{"formula": "Al4P3As", "sg": "R3m", "case": "(11-20) facet, 5.9 Å thick film", "xc": "HSE", "calculated smallest direct gap [eV]": 1.039}
{"formula": "BaHfZn2", "sg": "P4/mmm", "case": "(110) facet, 9.9 Å thick film", "xc": "GGA-PBE", "mean nearest-neighbor separation [angstrom]": 2.937, "height difference between the highest and lowest nuclei in the film [angstrom]": 9.168, "shortest interatomic distance [angstrom]": 2.718}
{"formula": "Cd3Zn2S3TeSe", "sg": "P1", "xc": "GGA-PBE", "remark": "doubtful: it includes the strain energy of another functional's geometry", "formation energy per atom [eV atom⁻¹]": -0.62}
{"formula": "2H-germanium", "case": "(10-10) facet, H-terminated 6.9 Å slab", "xc": "GGA-PBE", "electron affinity χ [eV]": 3.30}
{"formula": "PbBr2", "sg": "P3m1", "case": "sheet, 2 layers", "xc": "HSE06@PBE", "calculated band gap [eV]": 3.39, "measured": "bulk PbBr2 (Pnma): optical gap = 3.97 eV (8 K, polarized reflectance)"}
{"formula": "lithium hydrosulfide (LiHS)", "sg": "Pmc2_1", "xc": "GGA-PBEsol", "a [angstrom]": 6.110, "b lattice parameter [angstrom]": 3.865, "cell parameter along the c axis [angstrom]": 7.725, "measured": "a = 6.149, b = 3.938, c = 7.834 Å (diffraction, on the paper's own axes)"}
{"formula": "hcp Mg", "sg": "P63/mmc", "xc": "GGA-PBE", "remark": "doubtful: the k-mesh, or the interpolation on it, may be too coarse", "electronic density of states near the Fermi level (within about 0.2 eV) [states/eV per atom]": 0.427}
{"formula": "CoNiAl2", "sg": "P4/mmm", "case": "(110) surface, 4.0 Å film", "xc": "MACE-MPA-0 (machine-learned potential)", "surface energy γ [J m-2]": 1.91}
{"formula": "C54 TiSi2", "sg": "Fddd", "case": "(001) surface, 8.5 Å film", "xc": "GGA-PBEsol", "electronic density of states near the Fermi level (within about 0.2 eV) [states/eV per atom]": 0.740}
{"formula": "In2GaAlO6", "sg": "P-6m2", "case": "neutral oxygen vacancy (next to 1 Al), 30-atom host supercell", "xc": "LDA", "calculated widest DOS gap near the Fermi level EF [eV]": 0.756, "calculated electronic gap between occupied and empty levels [eV]": 0.314}
{"formula": "Mg3S2Se", "sg": "P3m1", "case": "P substituting for S (site 2 of 2), 1 in 8", "xc": "PW91", "M_tot per cell [μB]": 1, "highest spin moment of any atom [μB]": 0.630}
{"formula": "orthorhombic NiGe", "sg": "Pnma", "case": "Al substituting for Ge, 1 in 16", "xc": "GGA-PBE", "substitution energy [eV]": -0.41}
{"formula": "Sc2Ge2Te5", "sg": "P-3m1", "case": "neutral scandium vacancy, 36-atom host supercell", "xc": "GGA-PBE", "remark": "doubtful: the moment doesn't fit the electron count, so bands are partly filled on this k-mesh", "M_tot per cell [μB]": 0.778, "highest spin moment of any atom [μB]": 0.186}
{"formula": "InGa3Se2S2", "sg": "P3m1", "case": "neutral sulfur on the indium site, 32-atom host supercell", "xc": "vdW-DF2", "M_tot per cell [μB]": 1, "highest spin moment of any atom [μB]": 0.497}
{"formula": "NiAgCu2", "sg": "I-4m2", "case": "(100) facet, 7.4 Å thick film", "xc": "GGA-PBEsol", "work function [eV]": 4.72}
{"formula": "ZrTi4N5", "sg": "R-3m", "case": "neutral interstitial boron, 40 atoms per supercell, pure elements as reference", "xc": "r²SCAN", "remark": "doubtful: it includes the strain energy of another functional's geometry", "ΔEf [eV]": 5.60}
{"formula": "strontium hafnate (SrHfO3)", "sg": "Pnma", "xc": "r²SCAN", "remark": "doubtful: it includes the strain energy of another functional's geometry", "formation energy per atom [eV atom⁻¹]": -3.75, "measured": "formation enthalpy = -426.26 kcal/mol, or -3.6969 eV/atom (298 K)"}
{"formula": "MgCdZnS2O", "sg": "Cmc2_1", "xc": "PBE+D3(BJ)", "formation energy per atom [eV atom⁻¹]": -1.25}
{"formula": "Ta3Nb3V2N8", "sg": "P3m1", "case": "boron dopant on a nitrogen site (site 7 of 8), x_B = 12.5%", "xc": "GGA-PBEsol", "electronic density of states near the Fermi level (within about 0.4 eV) [states/eV per atom]": 0.274}
{"formula": "CoCuGeSi", "sg": "Pmc2_1", "case": "(010) facet, 5.7 Å thick film", "xc": "GGA-PBEsol", "work function [eV]": 4.14}
{"formula": "In2GaSb3", "sg": "Imm2", "xc": "GGA-PBE", "a [angstrom]": 4.592, "b lattice parameter [angstrom]": 13.77, "cell parameter along the c axis [angstrom]": 6.497, "D_calc [g/cm^3]": 5.371, "mean nearest-neighbor separation [angstrom]": 2.755, "shortest interatomic distance [angstrom]": 2.695}
{"formula": "sphalerite (zinc sulfide)", "case": "(110) facet, 7.6 Å thick film", "xc": "HSE06@PBE", "calculated band gap [eV]": 3.63, "measured": "bulk ZnS (cubic, F-43m): band gap = 3.8 eV (single crystal)"}
{"formula": "rhombohedral lithium niobate", "sg": "R3c", "case": "(11-20) facet, 5.2 Å thick film", "xc": "HSE06@PBE", "valence band maximum below the vacuum level [eV]": 7.95}
{"formula": "In3As2Sb", "sg": "P3m1", "case": "neutral antimony vacancy, 24 atoms per supercell, pure elements as reference", "xc": "r²SCAN", "remark": "doubtful: it includes the strain energy of another functional's geometry", "ΔEf [eV]": 2.14}